Calculated properties

Task: estimate the r2SCAN result for rhombohedral K2O3Sn2.
Answer: modulus of elasticity in shear 24 GPa and Young's modulus E 59 GPa

Task: estimate the HSE06 with spin-orbit coupling result for MgSb4Te4 (R-3m).
Answer: reciprocal-space spacing of the Weyl points (WPs) closest to the Fermi level with the HSE06 hybrid functional 0.00 Å⁻¹ and log₁₀ of the HSE06 free-electron density n (cm⁻³) at 300 K 18.3

Task: estimate the r2SCAN result for LiMnPt (P4/mmm, #123).
Answer: K_0 81 GPa

Q: What does r2SCAN0 give for B2O3 (Pbcn)?
A: The atomic volume is 7 A^3/atom.
Experimentally, B2O3 (P3121) has a volume of 9.05 Å³/atom (diffraction).

Task: estimate the G0W0 with the Bethe-Salpeter equation (from r2SCAN) result for C26H26O2N10S14 (P-1, #2) (remark: estimated for the indirect exciton, with the direct one at 2.55 eV).
Answer: theoretical optical energy gap from BSE on top of G0W0 2.34 eV

Q: What does r2SCAN+rVV10 give for Be2S5ScSm (P-4m2, #115)?
A: The crystallographic density D_x is 3.75 g/cc, the energy above the lowest-energy combination of other phases is 314 meV/atom and the N(E_F) is 0.16 per eV per atom.

Task: estimate the r2SCAN+rVV10 result for Se6Sn2Zr (P3m1, #156).
Answer: atomic volume 26 A^3/atom

Q: What does r2SCAN give for AgTi (P-3m1, #164)?
A: The largest atom-resolved magnetic moment is 0.49 μ_B, the saturation magnetization is 0.00 T, the Fermi-level spin polarization magnitude is 0.00 % and the lowest energy among non-FM spin configurations, referenced to FM is -8.1 meV per magnetic atom.

Q: What does r2SCAN+U give for CuFe3O6 (Ia-3, #206)?
A: The enthalpy of formation is -1.4 eV/atom.

Q: What does r2SCAN give for CN3Re2 (P21, #4)?
A: The theoretical band-gap energy is 0.0 eV.

Q: What does r2SCAN give for CuNiSi2V2 (Pmn21, #31)?
A: The magnetic moment per atom is 0.0 μ_B/atom.

Task: estimate the r2SCAN+rVV10 result for SSe2Zr (Pnma, #62).
Answer: modulus of elasticity in shear 23 GPa and Young's modulus E 59 GPa

Q: What does r2SCAN give for PtSi3 (R-3m, #166)?
A: The atomic volume is 18 A^3/atom.

Q: What does r2SCAN+rVV10 give for α-dibismuth triselenide?
A: The atomic volume is 29 A^3/atom.
Experiment gives it a volume of 28.38 Å³/atom (diffraction).

Q: What does r2SCAN give for the (101) facet of CrFe2P3 (Pnma, #62)?
A: The surface energy σ is 1.5 J/m2.

Task: estimate the r2SCAN+rVV10 result for Ag2GaSc (Fm-3m, #225).
Answer: enthalpy of formation -0.3 eV/atom

Task: estimate the r2SCAN result for Cu2Hf (Imma, #74) (spin-unpolarized).
Answer: theoretical band-gap energy 0.0 eV

Task: estimate the r2SCAN result for Bi2PdHfO6 (P21/c).
Answer: atomic volume 15 A^3/atom

Task: estimate the DFT (r2SCAN+U) result for Ta2VO6 (P42/mnm) (start: r²SCAN+U).
Answer: band gap of the r2SCAN+U starting point for G0W0 0.72 eV

Q: What does r2SCAN+rVV10 give for AsHfMg2 (Pbcm, #57)?
A: The enthalpy of formation is -0.5 eV/atom.

Task: estimate the r2SCAN result for Ir25Mn3 (R3, #146) (remark: the magnetic order is undecided).
Answer: magnetic moment per atom 0.1 μ_B/atom

Q: What does r2SCAN give for Ga7C (P-1)?
A: The atomic volume is 18 A^3/atom.

Task: estimate the r2SCAN result for Li6Mn2N2OS (R3m, #160).
Answer: K_0 75 GPa

Task: estimate the r2SCAN result for Re2Si3 (I4/mmm, #139).
Answer: enthalpy of formation -0.3 eV/atom